Computed values

| formula | symmetry | system | theory | remark | theoretical band-gap energy [eV] | expt. |
|---|---|---|---|---|---|---|
| rock-salt CaSe | Fm-3m | - | rev-vdW-DF2 | - | 1.98 | band gap 3.85 eV (NaCl type, single crystal, 2 K, indirect, X conduction band to Gamma valence band) |
| K₂Mn(SO₄)₂·2H₂O | #2 | - | HSEsol | - | 5.71 | - |
| A15 Cr₃Si | - | - | rev-vdW-DF2 | - | 0.00 | band gap 0 eV (A15, metallic, no gap) |
| La₃CuO₂S₃ | #62 | - | HSE06+D3 | - | 1.80 | - |
| Ba3MgTa2O9 | P-3m1 | - | HSE06+D3 | - | 4.95 | - |
| alpha-FeP₄ | - | - | r2SCAN | - | 1.24 | band gap 0.32 eV (monoclinic, 300 K, thermal gap, twice the resistivity activation energy, resistivity vs temperature) |
| cryolite-type K₃YF₆ | #14 | - | PBE0 | - | 9.39 | - |
| CdO | #225 | - | HSE06 | - | 0.90 | optical gap 2.1 eV (mostly optical data, may exceed electronic gap) |
| RbCoF₃ | #221 | - | BLYP | - | 0.76 | - |
| orthorhombic SrHfO₃ | #62 | - | r2SCAN0 | - | 7.03 | SrHfO3 (Pnma): band gap 6.1 eV (film, spectroscopic ellipsometry) |
| iseite (Mn₂Mo₃O₈) | - | - | PBE | - | 0.69 | - |
| rutile MnF₂ | #136 | - | PBE+D3 | D3 may have made this false | 2.22 | band gap 9.0 eV (rutile) |
| vacancy-ordered double perovskite Cs₂TeBr₆ | #225 | r2SCAN+rVV10 optimized structure | TASK | - | 2.66 | optical gap 2.68 eV (powder, UV-visible absorption) |
| vacancy-ordered double perovskite Cs₂SnBr₆ | - | - | PBE0 | - | 3.43 | - |
| orthorhombic PdS₂ | - | using the r²SCAN-relaxed structure | DD-RSH-CAM with spin-orbit coupling | - | 1.37 | band gap 0.7 eV |
| SrBi₂O₆ | #162 | - | r2SCAN | - | 1.77 | optical gap 2.0 eV (diffuse reflectance) |
| Cs₃Sb₂Br₉ | #164 | - | r2SCAN0 | - | 3.26 | optical gap 2.31 eV (layered vacancy-ordered perovskite, powder, UV-vis reflectance) |
| perovskite RbMnF₃ | - | - | r2SCAN+U | - | 4.45 | - |
| Ba₂CuTeO₆ | #12 | - | PBE+D3 | - | 0.78 | - |
| half-Heusler YNiSb | - | using the r²SCAN-relaxed structure | r2SCAN0 | - | 1.11 | - |
| orthorhombic SnSe | #62 | r2SCAN+rVV10 optimized structure | DD-r2SCANH with spin-orbit coupling | - | 1.10 | band gap 0.9 eV (orthorhombic) |
| BaPd(IO₃)₄ | #1 | - | r2SCAN+D3 | - | 2.35 | band gap 1.97 eV (UV-vis diffuse reflectance) |
| Ba₄Ga₄SnSe₁₂ | #114 | r2SCAN+rVV10 optimized structure | DD-r2SCANH with spin-orbit coupling | - | 2.75 | band gap 2.16 eV (tetragonal) |
| NbBr₅ | #2 | r2SCAN+rVV10 optimized structure | r2SCAN0 | - | 3.30 | NbBr5 (phase not stated): band gap 2.0 eV |
| spinel CdIn₂O₄ | #227 | - | HSE06 | - | 2.54 | - |
| Pr2Te4O11 | C2/c | on the r2SCAN structure | HISS | 4f levels left out | 5.25 | - |
| NH₆AsO₄ | #122 | - | RPBE | - | 4.18 | - |
| ZrTe₃O₈ | #206 | - | B3LYP | - | 5.45 | - |
| Cr₂(SO₄)₃ | #148 | - | PBE+D3 | D3 may have made this false | 1.82 | - |
| Na₂CdGe₂S₆ | #9 | using the r²SCAN-relaxed structure | HSE06 | - | 3.45 | - |
| ThSi2-type BaGe₂ | #141 | - | RPBE | - | 0.00 | BaGe2 (orthorhombic, Pnma): band gap 1.0 eV |
| orthorhombic I | #64 | r2SCAN+rVV10 optimized structure | PBEsol-1/2 | - | 0.93 | band gap 1.3 eV |